First-principles data

We ran r2SCAN on F₂SeTeY₂ [C2/m] ((010) biaxial strain, ε = +0.5%) (remark: doubtful) and found that its relative permittivity εr (electronic contribution, averaged over directions) is 5.766 and its n_avg (long-wavelength limit, mean over directions) is 2.401.
When CaAgGaAl2 [I4mm] is calculated with PET-OMat-S (machine-learned potential), the lowest optical phonon frequency at Γ (imaginary shown as negative) is 101.2 cm-1.
We ran TASK on CoInTi₂ [F4̄3m] (remark: doubtful) and found that its calculated Eg is 0.0 eV.
We ran rVV10 on Ga₂Se₂Te [R3̄m] and found that its lowest optical phonon frequency at Γ (imaginary shown as negative) is -45.22 cm-1.
We ran MACE-MPA-0 (machine-learned potential) on C₆CrSi₄Ti [Pmm2] and found that its bulk elastic modulus is 187 GPa.
We ran PET-OMAD-S (machine-learned potential) on InN₄Sc₃ [I4/mmm] (+1% [001] uniaxial strain) and found that its E(ε) − E(0) is 0.927 meV/atom and its uniaxial stress (+ tensile, − compressive) is 2.637 GPa.
We ran r2SCAN+D3(BJ) on bromine monochloride [Cmcm] ((100)-plane biaxial strain: +1%, cell clamped out of plane) (remark: doubtful: it relaxed to a cell whose proportions differ from the given one's by over 8%) and found that its E(ε) − E(0) is 0.609 meV/atom and its avg. in-plane stress (+ = tension) is 0.330 GPa.
We ran r2SCAN on titanium monoboride [Cmcm] and found that its D_calc is 4.604 g/cm^3, its average nearest-neighbour interatomic distance is 2.085 Å, its cell parameter a is 3.278 Å, its b is 8.472 Å, its unit cell dimension c is 3.048 Å and its mean bond length between the Ti site and its 7 nearest neighbours is 2.382 Å. Experimentally, TiB (Pnma) has a density of 4.57 g/cm³.
We ran r2SCAN on Hf₂PdRu [P4/mmm] and found that its ΔHf is -0.7 eV per atom.
We ran PBEsol on silver thiophosphate [Pmn2₁] ((001) biaxial strain, ε = +1%) and found that its atomic volume is 21 Å^3/atom. Measurements on unstrained Ag3PS4 (Pmn21) find a volume of 21.32 Å³/atom (diffraction).
We ran r2SCAN on Mg₄SeTe₃ [Amm2] (remark: without LO-TO splitting) and found that its highest Γ-point phonon frequency is 290 cm-1.
When GaAl3N4 [C2/m] (-1% biaxial strain in the (001) plane) is calculated with PET-MAD-S 1.6 (machine-learned potential), the atomic volume is 8 Å^3/atom.
We ran r2SCAN-L on AlN₂STi₄ [P6̄m2] (constrained to the Ti₄AlC₂S lattice) and found that its calculated Eg is 0.0 eV.
We ran r2SCAN+rVV10 on Al₄YZn [Immm] and found that its DOS near EF (about ±0.2 eV) is 0.318 states/eV per atom.
When Be₂P₄SiSn [I4̄] ((001) biaxial strain, ε = +3%) is calculated with PBEsol, the lowest optical phonon frequency at Γ (imaginary shown as negative) is 130.4 cm-1.
When H₄LiNa₃Se₄ [P1] is calculated with TASK, the electron effective mass m* is 0.55 m₀.
When magnesium germanium nitride [R3m] (-0.5% [0001] uniaxial strain) is calculated with r2SCAN, the calculated smallest direct gap is 0.620 eV. In experiments on MgGeN2 (Pna21), the band gap is 4.28 eV (film, optical transmittance).
We ran HISS+SOC on N₂Nb₃ [R3̄c] and found that its DOS near EF (about ±0.2 eV) is 0.369 states/eV per atom.
We ran PET-OMat-S (machine-learned potential) on cadmium cyanamide [R3̄m] ((112̄0) biaxial strain, ε = +3%) and found that its E(ε) − E(0) is 12.78 meV/atom and its avg. in-plane stress (+ = tension) is 4.888 GPa.
We ran PBEsol on NbNiSn [F-43m] and found that its lowest optical phonon frequency at Γ (imaginary shown as negative) is 194.8 cm-1.
We ran r2SCAN+D3(BJ) on K₂SSe [P6₃mc] and found that its ΔHf is -1.2 eV per atom.
We ran RS-DDH on BaO₃Sb [R3] and found that its calculated Eg is 4.0 eV. Measurements on BaO3Sb (breathing-distorted cubic perovskite, Fm-3m) find a smallest direct gap of 2.54 eV (powder, 300 K, diffuse reflectance spectroscopy).
When Mn₃Pt₂ [P4/mmm] (-2% [100] uniaxial strain) is calculated with PET-OMat-S (machine-learned potential) (remark: not the ground state), the E(ε) − E(0) is 2.563 meV/atom and the uniaxial stress (+ tensile, − compressive) is -2.927 GPa.
When Hf₆N₂O [P3̄1m] (under 2.5 GPa pressure) is calculated with AM05, the DOS near EF (about ±0.2 eV) is 0.662 states/eV per atom.